Computed values

- CoAuZn₂ in P4/mmm, #123: GGA-PBEsol density of states N(E) averaged over approximately E_F ± 0.2 eV 0.451 states/eV per atom, Fermi-surface average of v_F 4.395 10⁵ m/s, spin polarization near the Fermi level 13.97 %, highest spin moment of any atom 0.226 Bohr magnetons
- TaNbFe4In2 in R-3m, +2.4% biaxial strain in the (0001) plane: GGA-PBE (remark: doubtful) density of states N(E) averaged over approximately E_F ± 0.2 eV 0.217 states/eV per atom
- LaYAl₂O₆ in R32, #155: GW (G₀W₀@PBE) calculated minimum direct energy gap 6.942 eV
- Pr₄RuFe₃Si₄ in P4̄m2, #115: GGA-PBE cell volume per atom 19.9 Å^3/atom
- Mn₂FeNi₃ in Pmmm, #47, -3% [100] uniaxial strain: GGA-PBEsol maximum first-shell Fe–neighbour separation r_max 2.486 Å
- YScAlN₃ in Cm, #8: LDA (remark: doubtful: it includes the strain energy of another functional's geometry) enthalpy of formation -1.83 eV atom⁻¹
- ordered InAs₀.₄Sb₀.₆ in R3m, #160, pressure: 2 GPa: GGA-PBEsol cell volume per atom 31.3 Å^3/atom
- ZrMoN₂ in R3̄m, #166: MACE-MPA-0 (machine-learned potential) C44 125.5 GPa
- Co₃Ni₃PdZn in P4mm, #99, biaxially strained by -0.5% in the (110) plane: GGA-PBEsol lattice parameter a 2.539 Å, c-axis length 13.94 Å, calculated density 9.699 g/cc, mean NN distance 2.455 Å, shortest Co–neighbor distance in the first coordination shell 2.411 Å, maximum first-shell Co–neighbour separation r_max 2.611 Å
- HfV₂O₆ in C222, #21: PET-OMat-S (machine-learned potential) (remark: without LO-TO splitting) ω_max(Γ) 955 cm^-1
- Sn₂Ge₅Si₅ in P3m1, #156: PET-OMat-S (machine-learned potential) (remark: without LO-TO splitting) ω_max(Γ) 430 cm^-1
- ordered Mg₀.₂₅Cd₀.₅Hg₀.₂₅O in R3m, #160: CHGNet 0.3.0 (machine-learned potential) (remark: without LO-TO splitting) ω_max(Γ) 515 cm^-1
- ZrPtS₂Se₂, freestanding sheet, uniaxial strain of +4.5% parallel to the shortest primitive vector: HSE06@PBE (remark: doubtful) electron affinity (EA) 5.09 eV
- C49 titanium disilicide, shear strain of +1.5% between the [100] and [010] directions: PET-MAD-S 1.6 (machine-learned potential) strain energy E_s 1.152 meV per atom, shear stress τ 1.721 GPa
- KBiO₂ in R3̄m, #166, pressure: 5 GPa: r²SCAN lattice parameter a 3.536 Å, c-axis length 18.22 Å, calculated density 7.072 g/cc, mean NN distance 2.479 Å, shortest K–neighbor distance in the first coordination shell 2.699 Å, maximum first-shell K–neighbour separation r_max 2.699 Å
- Ge3Si3N8 in R-3m, +2.4% uniaxial strain along [1-100]: GGA-PBEsol strain energy E_s 8.132 meV per atom, applied uniaxial stress (σ > 0 for tension) 11.97 GPa
- WMoO₅ in Amm2, #38: r²SCAN maximum first-shell O–neighbour separation r_max 2.438 Å
- cubic SrTiO3 in Pm-3m, at 3 GPa: GGA-PBE K_0 183 GPa [lab value: SrTiO3 (Pm-3m) at ambient pressure: bulk modulus 172 GPa]
- wurtzite zinc selenide, biaxially strained by +1.5% in the (0001) plane: GGA-PBEsol (remark: without LO-TO splitting) ω_max(Γ) 212 cm^-1 [lab value: unstrained ZnSe (zinc blende, F-43m): highest zone-centre phonon 205 cm⁻¹ (powder, 300 K, Raman scattering)]
- ordered In₀.₂₅Ga₀.₇₅Te₀.₂₅Se₀.₇₅ in P3m1, #156: PBE+D3(BJ) lowest q = 0 optical phonon frequency ν_opt (minus sign if imaginary) 18.57 cm^-1
- ordered Ba₀.₅Ca₀.₅CrO₃ in P4/mmm, #123: GGA-PBEsol (remark: not the ground state) lattice parameter a 3.828 Å, c-axis length 7.544 Å, calculated density 5.669 g/cc, mean NN distance 2.041 Å, shortest Ca–neighbor distance in the first coordination shell 2.613 Å, maximum first-shell Ca–neighbour separation r_max 2.707 Å
- Ge₂Ga₂O₅ in P3̄m1, #164: LDA (remark: doubtful: it includes the strain energy of another functional's geometry) enthalpy of formation -1.45 eV atom⁻¹
- La₂YAlO₆ in P4/mmm, #123: GGA-PBE lowest q = 0 optical phonon frequency ν_opt (minus sign if imaginary) -266.4 cm^-1
- Hf₃V₂Sn₃ in P6₃/mcm, #193: GGA-PBE magnetization M 0.00 μB/atom